Computed values

Calculations on a (110) slab of PdLa₃ in Cmcm (t_film = 3.7 Å) with HSE06 yield a computed band-gap energy of 0.00 eV.

Calculations on a (001) slab of low-temperature orthorhombic sodium cyanide in Pmmn (t_film = 9.7 Å) with LDA yield a conduction band minimum below the vacuum level of 2.98 eV.

With PET-OMat-S (machine-learned potential), we obtain for the (100) surface of Zr2Ag3 in P4/nmm (5.2 Å film) a γ_surf of 1.44 J/m^2.

Calculations on a neutral In vacancy (site 4 of 5) in In7AlAs8 in Pmm2 (32-atom cell, from the pure elements) with r2SCAN yield an energy of formation of 3.89 eV.

Calculations on a neutral Pd interstitial in LaPd4P2 in P42/mnm (28-atom cell, from the pure elements) with PET-OMAD-S (machine-learned potential) yield an energy of formation of 2.50 eV.

Calculations on Ti₂TaO₆ in P4₂/mnm with mTASK yield a net magnetic moment μ of 0.11 μ_B/atom.

Calculations on the neutral point defect Pt_Si (9-fold site) in NiPt₂Si₄ in R-3m (cell size N_atoms = 28) with r2SCAN yield a density of states within about 0.4 eV of the Fermi energy of 0.335 states/eV per atom.

Calculations on the (10-10) surface of Rh2Pt7 in P-31m (8.2 Å film) with HSE06 (remark: doubtful: it includes the strain energy of another functional's geometry) yield a γ_surf of 2.11 J/m^2.

Calculations on PtMoTiTa in I4/mmm with OFR2 (remark: doubtful: it includes the strain energy of another functional's geometry) yield a ΔE_mix vs. P4/mmm Ti₂MoPt and P4/mmm Ta₂MoPt of -22.03 meV atom⁻¹.

With HSE06, we obtain for the point defect Ta_Ti in Ir₇Ti₄Si₆ in Im-3m (site fraction 1/8) a density of states within about 0.4 eV of the Fermi energy of 0.544 states/eV per atom.

Calculations on Ta4W5 in P-3m1 with r2SCAN+SOC (remark: doubtful: it includes the strain energy of another functional's geometry) yield an enthalpy of formation of -0.11 eV per atom.

Calculations on the neutral point defect Va_Pd (next to 5 Au, 4 Pd and 3 Sc) in Au₅Pd₅Sc₂ in C2/m (cell size N_atoms = 36) with PBEsol yield a density of states within about 0.4 eV of the Fermi energy of 0.325 states/eV per atom.

With LDA, we obtain for the (100) surface of CaZrIr2Al in I-4m2 (6.3 Å film) a vacuum work function of 3.43 eV.

With PBEsol, we obtain for TlFr₄Br₅ in I4 (remark: without LO-TO splitting) a highest-frequency Γ mode without LO–TO splitting of 82 cm^-1.

Calculations on Sc2Mn2PbSi in Imma with PBEsol yield a net magnetic moment μ of 0.73 μ_B/atom.

With sX-LDA, we obtain for the (110) surface of YTaO4 in I41md (7.3 Å film) a conduction band minimum below the vacuum level of 3.58 eV.

Calculations on the neutral point defect Va_Se (site 2 of 2) in Cd₆SSe₅ in P31m (36-site supercell, all Δμ = 0 relative to the elemental phases) with SevenNet-l3i5+D3(BJ) (machine-learned potential) yield an energy of formation of 2.78 eV.

Calculations on Ga₂InRhSc₄ in R-3m with MACE-MPA-0 (machine-learned potential) yield an enthalpy of formation of -0.64 eV per atom.

With PET-OMat-S (machine-learned potential), we obtain for Mo₃CrV₁₀Ti₂ in Pmmm a bulk modulus B of 174 GPa.

Calculations on a (101) slab of Sn₃Sc₄Y₂O₂ in I4/mmm (t_film = 8.5 Å) with PBEsol yield a conduction band minimum below the vacuum level of 2.88 eV.

With PBEsol+SOC, we obtain for MnAl11Au in Cm a density of states within about 0.4 eV of the Fermi energy of 0.437 states/eV per atom.

With WC, we obtain for the point defect Cu_Ag (4-fold site) in Ag₅CaF₈ in I-4 (site fraction 1/10) (remark: doubtful: the run may have ended in a false, metastable or unconverged electronic or spin state) a total magnetic moment per cell of 0.000 μB and a maximum local spin moment of 0.000 μB.

With optPBE-vdW, we obtain for Mg2SiO4 in Cmc21 a computed widest gap in the density of states around EF of 4.686 eV and a computed electronic gap between occupied and empty levels of 4.686 eV. As measured, Mg2SiO4 (Pnma) has an optical gap of 8.4 eV (optical absorption and reflectivity).

With r2SCAN+D3(BJ)-ATM+SOC, we obtain for a (010) slab of Ir₅WTi₆ in Cmmm (t_film = 6.4 Å) a γ_surf of 2.45 J/m^2.